Computed values

compound & space group & case & method & remark & result & experiment \\
\hline
Sr2Rh4ZnSn3 & C222 & Al substituting for Sn (5-fold site), 1 in 9 & HSE12 & - & N(E) within ~0.4 eV of E$_{F}$ 0.307 states/eV per atom & - \\
rhombohedral Ti$_{3}$W$_{4}$ & R$\bar{3}$m, No. 166 & (0001) facet, thickness t = 6.3 Å & DFT (PBEsol) & - & N(E) within ~0.2 eV of E$_{F}$ 1.394 states/eV per atom & - \\
CrB-type YGe & - & (110) facet, thickness t = 15.8 Å & r2SCAN+D3(BJ) & - & surface energy 1.85 J m-2 & - \\
orthorhombic ordered BaGa$_{1.5}$Al$_{0.5}$ & Fmmm, No. 69 & Zr on the Ba site (Zr$_{\mathrm{Ba}}$) (next to 4 Al and 8 Ga), 1 of 8 replaced & DFT (PBEsol) & - & N(E) within ~0.4 eV of E$_{F}$ 0.678 states/eV per atom & - \\
tetragonal V$_{3}$Mn$_{2}$Co & P4/mmm, No. 123 & (110) facet, thickness t = 4.0 Å & DFT (PBEsol) & - & vacuum work function 4.72 eV & - \\
MoRuGe & P-6m2 & (11-20) surface, 10.5 Å film & r2SCAN+D3(BJ)+SOC & - & N(E) within ~0.2 eV of E$_{F}$ 0.689 states/eV per atom & - \\
Y7Rh3 & P63mc & Zr substituting for Y (site 1 of 3), 1 in 28 & MS-PBEl & - & N(E) within ~0.4 eV of E$_{F}$ 1.091 states/eV per atom & - \\
tetragonal zirconium fluoride (ZrF$_{4}$) & I4$_{1}$/amd, No. 141 & Ti on the Zr site (Ti$_{\mathrm{Zr}}$), 1 of 8 replaced & hybrid DFT (HSE06) & - & theoretical largest E$_{g}$ near the Fermi energy 6.185 eV; theoretical occupied-unoccupied gap 6.185 eV & - \\
InGa4P4Sb & Imm2 & neutral Ga-on-P antisite (next to 4 Ga), 30-atom cell, from the pure elements & PET-OMat-S (machine-learned potential) & - & defect formation energy 1.95 eV & - \\
hexagonal Y$_{4}$IrSi$_{7}$ & P$\bar{6}$m2, No. 187 & intermediate pair & r2SCAN+rVV10 & doubtful: it includes the strain energy of another functional's geometry & pair interaction energy E$_{int}$ (negative values indicate attraction) 0.890 eV & - \\
rhombohedral ordered AlAs$_{0.5}$Sb$_{0.5}$ & R$\bar{3}$m, No. 166 & neutral Al-site vacancy (V$_{\mathrm{Al}}$), periodic cell with 28 atoms & r2SCAN+SOC & - & N(E) within ~0.4 eV of E$_{F}$ 0.302 states/eV per atom & - \\
rhombohedral IrRh$_{2}$Ni$_{2}$Al$_{5}$ & R3m, No. 160 & (11$\bar{2}$0) facet, thickness t = 6.2 Å & DFT (r2SCAN) & - & mean distance to the closest neighbouring atom 2.482 Å; film thickness t from the outermost nuclear positions 4.352 Å; smallest interatomic separation 2.404 Å & - \\
monoclinic ordered Sr$_{0.5}$Ca$_{0.5}$N$_{2}$ & C2, No. 5 & Ba on the Ca site (Ba$_{\mathrm{Ca}}$), with 11.1% barium & DFT (r2SCAN) & - & N(E) within ~0.4 eV of E$_{F}$ 0.458 states/eV per atom & - \\
tetragonal WTi$_{3}$C$_{4}$ & I4/mmm, No. 139 & (100) facet, thickness t = 8.6 Å & DFT (r2SCAN) & - & vacuum work function 3.93 eV & - \\
monoclinic ordered Mg$_{0.5}$Zn$_{0.5}$Se & Cm, No. 8 & neutral Se-site vacancy (V$_{\mathrm{Se}}$) (site 5 of 8), periodic cell with 32 atoms & revM11 & - & theoretical largest E$_{g}$ near the Fermi energy 6.913 eV; theoretical occupied-unoccupied gap 6.913 eV & - \\
α-cristobalite SiO2 & P41212 & - & r2SCAN-L & - & mean atomic volume 13.8 A^3/atom & volume = 14.27 Å³/atom (diffraction) \\
D019 Ti$_{3}$In & - & Co on the Ti site (Co$_{\mathrm{Ti}}$), 1 of 18 replaced & SOGGA & - & N(E) within ~0.4 eV of E$_{F}$ 1.258 states/eV per atom; spin polarization ratio near the Fermi energy -0.05 %; total spin magnetic moment of the cell 2.204 μB; maximum site-projected spin moment 1.298 μB & - \\
cubic Cs$_{2}$KRhCl$_{6}$ & Fm$\bar{3}$m, No. 225 & - & SG4 & - & average high-frequency dielectric constant 3.052; static refractive index n(0) averaged over directions 1.747; birefringence Δn (n$_{e}$ − n$_{o}$) 0.000 & - \\
tetragonal Pt$_{2}$AgGa$_{2}$ & P4/mbm, No. 127 & - & rev-vdW-DF2 & - & N(E) within ~0.4 eV of E$_{F}$ 0.234 states/eV per atom & - \\
rhombohedral HgBiAs & R3m, No. 160 & (11$\bar{2}$0) facet, thickness t = 10.0 Å & DFT (PBEsol) & - & mean distance to the closest neighbouring atom 2.780 Å; film thickness t from the outermost nuclear positions 8.789 Å; smallest interatomic separation 2.577 Å & - \\
tetragonal MgPt$_{5}$Ga & P4/mmm, No. 123 & neutral Pt-site vacancy (V$_{\mathrm{Pt}}$) (12-fold site), periodic cell with 28 atoms & DFT (r2SCAN) & - & mean outward displacement of first-shell atoms from the defect site -0.035 Å; largest displacement of a host atom 0.124 Å & - \\
monoclinic HfGe$_{2}$SiO$_{8}$ & Pm, No. 6 & Ag on the Si site (Ag$_{\mathrm{Si}}$), 1 of 4 replaced & DFT (r2SCAN) & - & energy of substitution 9.24 eV & - \\
CuAsSe2 & Pnma & neutral Se interstitial, 32-atom cell & r2SCAN+D3(BJ) & - & theoretical largest E$_{g}$ near the Fermi energy 0.324 eV; theoretical occupied-unoccupied gap 0.324 eV & - \\
PdCoSn4 & P4/mmm & - & vdW-DF-cx & - & N(E) within ~0.4 eV of E$_{F}$ 0.447 states/eV per atom & - \\